TPSS predicts that a neutral O interstitial in CaMg3O4 (space group Pmmm) (32-atom cell, from the pure elements) (remark: doubtful: it includes the strain energy of another functional's geometry) has a formation enthalpy of 1.00 eV.

DFT-r2SCAN predicts that hexagonal BaCa₃Pd (space group #194) has a calculated band gap of 0.00 eV.

DFT-PBEsol predicts that Au substituting for Ag in cubic LaYAgZn (space group #216) (1 in 8) has a density of states N(E) averaged over approximately EF ± 0.4 eV of 1.016 states/eV per atom.

DFT-r2SCAN gives As substituting for O (site 1 of 6) in triclinic Zn₂BiVO₆ (space group #2) (1 in 24) a ΔE_sub of 6.13 eV.

DFT-r2SCAN gives HfZr3Ir4Sb4 (space group P-42m) a Debye temperature (elastic) of 296.7 K.

DFT-PBEsol predicts that trigonal BaSn₂Te₃ (space group #164) (remark: without LO-TO splitting) has a highest optical phonon frequency at Γ of 133 cm-1.

DFT-r2SCAN predicts that Ta substituting for Nb (site 2 of 5) in Nb14MoIn (space group P4/mmm) (1 in 28) has a unit cell dimension a of 6.609 angstrom, a unit cell dimension c of 6.611 angstrom, a mean dopant–neighbour distance over the 8 closest atoms of 2.923 angstrom and a change in average atomic volume of -0.039 %.

DFT-HSE06 gives Mg substituting for Ca in orthorhombic BaCaGe (space group #62) (1 in 8) a calculated largest energy gap near the Fermi level of 0.695 eV and a calculated energy gap between occupied and unoccupied states of 0.695 eV.

HSE12s gives Sb substituting for As (site 2 of 5) in BeAs2 (space group C2/c) (1 in 16) a calculated largest energy gap near the Fermi level of 0.936 eV and a calculated energy gap between occupied and unoccupied states of 0.936 eV.

DFT-PBEsol gives a neutral Sc vacancy (4-fold site) in orthorhombic Sc₂InN (space group #63) (32-atom cell) a density of states N(E) averaged over approximately EF ± 0.4 eV of 0.512 states/eV per atom.

PET-OMat-S (machine-learned potential) gives monoclinic OsBiSe (space group #14) an average volume per atom of 21.9 A^3/atom.

DFT-r2SCAN gives the (010) facet of monoclinic Be₂ZnSe₃ (space group #9) (5.6 Å film) a surface energy γ of 0.53 J m⁻².

AM05 predicts that orthorhombic ScZr₂Fe (space group #62) has a density of states N(E) averaged over approximately EF ± 0.4 eV of 1.128 states/eV per atom.

DFT-PBEsol gives hexagonal Be₂Hf (space group #191) a density of states N(E) averaged over approximately EF ± 0.4 eV of 0.578 states/eV per atom.

N12-SX predicts that the (010) facet of orthorhombic LiCNS (space group #62) (7.3 Å film) (remark: doubtful: the cells may differ in a second way, such as a distortion that only some of them made, so their differences needn't come from the stated change) has an electron affinity of 1.53 eV.

DFT-PBEsol gives Si substituting for As (next to 1 As) in orthorhombic InAlAs₂ (space group #38) (1 in 18) a unit cell dimension a of 15.70 angstrom, a unit-cell parameter b of 5.335 angstrom, a unit cell dimension c of 5.833 angstrom, a d_avg (doped site to nearest atom) of 2.454 angstrom and a change in average atomic volume of -0.721 %.

SOGGA gives Tl substituting for Hg in hexagonal Hg₃AsS₄Br (space group #186) (1 in 12) a calculated largest energy gap near the Fermi level of 0.576 eV and a calculated energy gap between occupied and unoccupied states of 0.000 eV. In experiments on undoped Hg3AsS4Br (P63mc), the band gap is 2.43 eV (optical absorption).

BEEF-vdW predicts that Ag substituting for Ru in hexagonal Ru₂B₃ (space group #194) (1 in 16) has a density of states N(E) averaged over approximately EF ± 0.4 eV of 0.251 states/eV per atom.

DFT-PBEsol predicts that orthorhombic Li₉SiGe₂ (space group #71) has a D_calc of 2.212 g/cc, a mean distance to the closest neighbouring atom of 2.666 angstrom, a unit cell dimension a of 4.366 angstrom, a unit cell dimension c of 13.09 angstrom and an avg. distance from Si to its 8 NNs of 2.666 angstrom.

DFT-PBEsol predicts that neutral antisite Sb on the Ni sublattice (5-fold site) in tetragonal Sr₂PtNi₃Sb₄ (space group #115) (30-atom cell) has a density of states N(E) averaged over approximately EF ± 0.4 eV of 0.456 states/eV per atom.

r2SCAN+D3(BJ)-ATM gives the (010) facet of orthorhombic strontium metasilicate (space group #33) (5.6 Å film) an ionization potential of 5.43 eV.

DFT-PBEsol predicts that a (100) film of V2Al3 (about 9 Å thick ({310} on the underlying cubic axes), with In for the outermost Al) has a density of states N(E) averaged over approximately EF ± 0.2 eV of 0.859 states/eV per atom.

PBEsol+D3(BJ) predicts that a neutral interstitial Cu atom in tetragonal K₂AlH₅ (space group #123) (32-atom cell) (remark: doubtful: the moment doesn't fit the electron count, so bands are partly filled on this k-mesh) has a calculated largest energy gap near the Fermi level of 0.905 eV and a calculated energy gap between occupied and unoccupied states of 0.000 eV.

BEEF-vdW gives monoclinic InSeS (space group #8) an average volume per atom of 26.9 A^3/atom.

DFT-PBEsol predicts that the (100) facet of orthorhombic aluminum oxide (space group #36) (14.6 Å film) has a surface energy γ of 1.73 J m⁻². Experiment gives Al2O3 (phase not stated) a mean surface energy of 0.905 J/m² (polycrystal).

DFT-HSE06 predicts that monoclinic CdSnSiO₅ (space group #15) has a unit cell dimension a of 6.855 angstrom, a unit-cell parameter b of 8.673 angstrom and a unit cell dimension c of 7.313 angstrom.

HSE12s predicts that Cu substituting for Ta (site 2 of 2) in TaSe3 (space group P21/m) (1 in 8) has a density of states N(E) averaged over approximately EF ± 0.4 eV of 0.120 states/eV per atom.

rev-vdW-DF2 predicts that a sheet of HfSn2S6 (space group C2/m) (2 layers) has an ionization potential of 6.74 eV.

DFT-HSE06 gives a neutral Eu vacancy in monoclinic EuMoO₄Cl (space group #12) (28-atom cell) (remark: doubtful) a calculated largest energy gap near the Fermi level of 2.492 eV.

DFT (LDA) gives Bi substituting for Sn (6-fold site) in YV6Sn6 (space group P6/mmm) (1 in 18) a density of states N(E) averaged over approximately EF ± 0.4 eV of 0.692 states/eV per atom.

DFT-HSE06 gives Sb substituting for Si in wurtzite-stannite MgCu₂SiS₄ (1 in 4) a ΔE_sub of 2.92 eV.

rev-vdW-DF2 predicts that tetragonal Mg₂Ir₅B₂As (space group #127) has a density of states N(E) averaged over approximately EF ± 0.4 eV of 0.278 states/eV per atom.